Computed values

Compound	Symmetry	Case	Theory	Remark	Result	experimental value
MgHgTe2	R3m	on the lattice of MgCdTe2	r2SCAN meta-GGA	-	theoretical energy band gap 0.62 eV	-
CuAu-ordered AgInSe2	P-4m2	-	r2SCAN meta-GGA	doubtful	c-axis lattice thermal conductivity at 300 K 1.058 W/m·K	AgInSe2 (I-42d): thermal conductivity = 3 W/(m K) (298 K)
KAg3TiSe4	P-43m	-	evGW@r²SCAN	-	theoretical minimum direct energy gap 3.108 eV	-
BaSrV2O7	C2	-	HSE06 hybrid DFT	doubtful: it includes the strain energy of another functional's geometry	alloy formation enthalpy from the C2/m parent compounds Sr2V2O7 and Ba2V2O7 0.445 meV/atom	-
indium monoselenide (InSe)	C2/m	-0.75% biaxial strain in the (100) plane	HSE06+D3	-	theoretical energy band gap 1.99 eV	unstrained InSe (phase not stated): band gap = 1.3 eV (300 K)
InGa3Al2As6	Cm	-	HSE06 hybrid DFT	-	theoretical minimum direct energy gap 1.338 eV	-
kesterite-type copper zinc germanium sulfide	-	+1% biaxial strain in the (100) plane	r2SCAN meta-GGA	-	theoretical energy band gap 0.98 eV	unstrained Cu2ZnGeS4 (I-4): band gap = 2.25 eV (single crystal, spectroscopic ellipsometry at room temperature)
La2Ni2AlSi	P4mm	-	DFT (PBEsol)	without LO-TO splitting	maximum zone-center phonon frequency (no LO-TO splitting) 328 cm-1	-
Sn2Se5	C2/m	-	PET-MAD-S 1.6 (machine-learned potential)	-	minimum optical phonon frequency ω_min at the Γ point (imaginary modes negative) -117.3 cm-1	-
Ta3Si2	P4/mbm	-	r2SCAN meta-GGA	-	electronic density of states near the Fermi level (within about 0.4 eV) 0.484 states/eV per atom; largest normal-mode wavenumber at the simulation cell's Brillouin-zone center 482.4 cm-1	-
MgCu2SnTeSe3	Cm	-	LDA+U	-	theoretical energy band gap 0.23 eV	-
SnHfO4	Pmmm	-	DFT (PBEsol)	-	theoretical energy band gap 1.98 eV	-
CaTaIr2Al	I-4m2	-	PET-OMat-S (machine-learned potential)	-	formation energy -0.67 eV per atom	-
PbRuTeO6	P312	at 5 GPa	HSE06 hybrid DFT	-	total magnetic moment per atom 0.22 Bohr magnetons per atom	-
SrSnSe2	Cm	-	vdW-DF-C09	doubtful	formation energy -1.41 eV per atom	-
YRuSi	P4/nmm	-	r2SCAN meta-GGA	-	theoretical density 6.293 g/cm³; mean nearest-neighbour (NN) spacing 2.603 Å; unit-cell parameter a 4.206 Å; c-axis length 6.505 Å; Ru-site bond length averaged over the 4 nearest neighbours 2.428 Å	-
ZnCdTe2	Cm	-	HSE06 hybrid DFT	-	theoretical energy band gap 1.74 eV	-
Sn4S6TeSe	P3m1	-	MACE-MPA-0+D3(BJ) (machine-learned potential)	-	compression modulus 35 GPa	-
rhombohedral Sb	R-3m	+3% biaxial strain in the (10-10) plane, other dimensions held	r2SCAN meta-GGA	without LO-TO splitting	maximum zone-center phonon frequency (no LO-TO splitting) 158 cm-1	unstrained Sb (rhombohedral beta-phase (grey arsenic type), R-3m): highest zone-centre phonon = 149.2 cm⁻¹ (Raman spectroscopy)
Sn2Sb2Te3Se2	Cm	-	LAK	doubtful: it includes the strain energy of another functional's geometry	alloy formation enthalpy from the Cm parent compounds Sn2Sb2Se5 and Sn2Sb2Te5 22.33 meV/atom	-
Mg3ZnGe4O12	C2	-	HSE06 hybrid DFT	-	theoretical energy band gap 4.33 eV	-
Ru3Al	Fm-3m	-	DFT (PBEsol)	-	volume 13.6 Å3/atom	-
Zr2S	P-3m1	-	DFT (PBEsol)	-	phonon-limited basal-plane resistivity at 300 K 45.06 uOhm cm; phonon-limited resistivity along the c axis at 300 K 30.50 uOhm cm; electron-phonon coupling constant λ 0.302; electronic MFP λe (T = 300 K) 7.053 nm	-
Hf3SnS8	P2	-	GW (G₀W₀@HSE06)	-	theoretical energy band gap 1.21 eV	-